Simulation summary

r2SCAN gives FeCoGa$_{2}$ [P4/mmm] (remark: The state that began with all its spins parallel has reversed spins on Co, and lies 1.4 meV per spin above this order in r2SCAN, which is far less than spins in those directions do in the model. So its spins don't follow the model, and none of these values can be relied on) a Neel temperature of 371 K, a mean field temperature of 480 K, a Curie Weiss temperature of -655 K, a fastest magnon speed of 100 km/s and a slowest magnon speed of 35 km/s.
r2SCAN predicts that Ti$_{6}$Pd$_{5}$Sb [Cmmm] has a Neel temperature of 149 K and a mean field temperature of 307 K.
r²SCAN+U gives Li2EuSiSe4 [I-42m] a Neel temperature of 6.2 K, a mean field temperature of 8.4 K, a Curie Weiss temperature of -9.6 K, a magnon bandwidth of 0.67 meV, a fastest magnon speed of 0.40 km/s and a slowest magnon speed of 0.29 km/s.
r2SCAN gives La$_{2}$CoPt [Amm2] a Neel temperature of 296 K, a Curie Weiss temperature of 115 K, a magnon bandwidth of 237 meV, a fastest magnon speed of 77 km/s and a slowest magnon speed of 24 km/s.
r2SCAN predicts that CrFeP [Pnma] has a Neel temperature of 807 K, a fastest magnon speed of 73 km/s and a slowest magnon speed of 34 km/s.
r2SCAN gives Sr2SnRuO6 [Fm-3m, #225] a Neel temperature of 20 K.
r2SCAN gives Sr4Rh3Zn [Pmm2] a Neel temperature of 51 K.
r2SCAN predicts that CuPdO$_{2}$ [Pmna] has a Neel temperature of 101 K, a mean field temperature of 136 K, a Curie Weiss temperature of -121 K, a magnon bandwidth of 89 meV and a fastest magnon speed of 34 km/s.
r2SCAN gives MnTeO$_{4}$ [Cmmm] a Neel temperature of 163 K, a mean field temperature of 222 K, a Curie Weiss temperature of -45 K, a magnon bandwidth of 36 meV and a fastest magnon speed of 9.4 km/s.
r2SCAN predicts that Y$_{2}$Ru$_{3}$Si [R$\bar{3}$m] has a Neel temperature of 235 K, a mean field temperature of 354 K and a Curie Weiss temperature of 337 K.
r2SCAN predicts that strontium manganese trioxide [C222$_{1}$] has a Neel temperature of 193 K, a mean field temperature of 321 K, a magnon bandwidth of 57 meV and a fastest magnon speed of 17 km/s. Experimentally, it has a Néel temperature of 280 K (roughly, by magnetic susceptibility, on a polycrystal).
r2SCAN gives FeRuRh$_{2}$Ir$_{4}$ [P4/mmm] (remark: With all its spins parallel, the crystal lies 14 meV per spin above this order in r2SCAN, which is far less than in the model. So its spins don't follow the model, and none of these values can be relied on) a Neel temperature of 329 K, a mean field temperature of 416 K, a Curie Weiss temperature of -108 K, a magnon bandwidth of 107 meV and a fastest magnon speed of 49 km/s.
r2SCAN predicts that LaFeP [P4/nmm] (remark: The state that began with all its spins parallel has moments of quite other sizes, and lies 63 meV per spin above this order in r2SCAN+rVV10, which is far less than in the model. So its spins don't follow the model, and none of these values can be relied on) has a Neel temperature of 277 K and a slowest magnon speed of 71 km/s.